First-principles data

In2GaAlN4 (#156), (11-20) in-plane biaxial strain of +1.5%, no out-of-plane cell relaxation by HSE06@PBE -> theoretical band gap 1.33 eV
ordered Mg0.5Cd0.5S (#156), +1.5% uniaxial strain parallel to [11-20] by GGA-PBE -> mean strain normal to the load axis -0.527 %
hcp Ge (P63/mmc) by WC -> D(E) averaged from about 0.2 eV below to about 0.2 eV above E_F 0.423 states/eV per atom
PtPdSi2 (#31), +3% uniaxial strain parallel to [010] by GGA-PBEsol -> V/N 14.9 Å³ per atom
SiO2 (Fd-3m), +2.4% uniaxial strain along [001], other dimensions held by Vashishta (force field) -> strain energy 1.998 meV atom⁻¹, stress along the uniaxial loading direction (positive for tension) 1.527 GPa
Ni, biaxial ε_∥ = +1.5%, (111) plane by MACE-MPA-0 (machine-learned potential) -> V/N 11.1 Å³ per atom; vs experiment: unstrained Ni (Fm-3m): volume = 10.94 Å³/atom (diffraction)
3C-SiC, -2.4% uniaxial strain parallel to [001] by MACE-MPA-0 (machine-learned potential) -> V/N 10.5 Å³ per atom; vs experiment: unstrained SiC (F-43m): volume = 10.35 Å³/atom (diffraction)
CsRbGe2Cl6 (Pm), +1.6% uniaxial strain along [100] by r²SCAN (remark: doubtful) -> directionally averaged hole effective mass (harmonic mean) 2.344 m0
ordered AlP0.5As0.5 (#160) by PET-OMAD-S (machine-learned potential) -> V/N 21.6 Å³ per atom
rock-salt HfC by GGA-PBE -> ν_H 0.196, longitudinal acoustic velocity (polycrystalline average) 6.225 km/s, S-wave velocity of the polycrystalline material 3.827 km/s, θ_D^el 539.7 K; vs experiment: Poisson's ratio = 0.18 (cubic), Debye temperature = 549 K (calorimetric, per gram-atom of alloy, low-temperature heat capacity)
In2Hf2O7 (#12) by GGA-PBE -> conduction-band effective mass 0.47 m0
TaC2 (#191), lattice parameters set to TaB2 values by LDA -> theoretical band gap 0.00 eV
PtPdSe4 (P21/c), at 1.5 GPa by rev-vdW-DF2 -> V/N 20.6 Å³ per atom
tetragonal YC2 (I4/mmm), +3% biaxial strain in the (100) plane, other dimensions held by GGA-PBE (remark: doubtful) -> strain energy 23.96 meV atom⁻¹
MoWS2Se2 (#187) by GFN1-xTB (tight binding) -> conduction-band effective mass 0.59 m0
Ca2Br3I (P-6m2) by SevenNet-0 (machine-learned potential) -> Voigt–Reuss–Hill shear modulus 5.22 GPa, Hill Young's modulus E_H 14.50 GPa, elastic stiffness constant C11 25.15 GPa, elastic stiffness constant C12 23.56 GPa, elastic stiffness constant C13 6.82 GPa, elastic stiffness constant C33 76.32 GPa
NiAs-type ScTe, atoms initially in the NiAs-type arrangement by GGA-PBE -> enthalpy of formation -1.17 eV/atom
SrCaHf2O6 (#121) by GGA-PBEsol -> theoretical band gap 4.08 eV
GaAsP2Se6 (#4) by GGA-PBEsol -> theoretical band gap 0.42 eV
Pb2ZrTiO6 (#123) by MACE-MPA-0 (machine-learned potential) -> elastic stiffness constant C44 70.61 GPa, ν_H 0.295, longitudinal acoustic velocity (polycrystalline average) 5.872 km/s, S-wave velocity of the polycrystalline material 3.167 km/s, θ_D^el 439.9 K
ordered WSe1.5S0.5, 2D sheet by GFN1-xTB (tight binding) -> in-plane ⟨Y_2D⟩ 108.6 N/m
MnFeNi2 (#47), biaxial ε_∥ = -0.75%, (010) plane by GGA-PBEsol -> a-axis length 2.458 angstrom, lattice constant b 3.560 angstrom, length of lattice vector c 4.912 angstrom, mass per unit volume 8.813 g/cm³, nearest-neighbor distance averaged over all atoms 2.441 angstrom, shortest bond length from Fe to its first coordination sphere 2.456 angstrom
NbCr2O6 (#41) by r²SCAN -> maximum site-projected spin moment 2.590 μ_B
TaNbO5 (#11), biaxial ε_∥ = -4.5%, (001) plane by GGA-PBE (remark: doubtful) -> directionally averaged hole effective mass (harmonic mean) 1.848 m0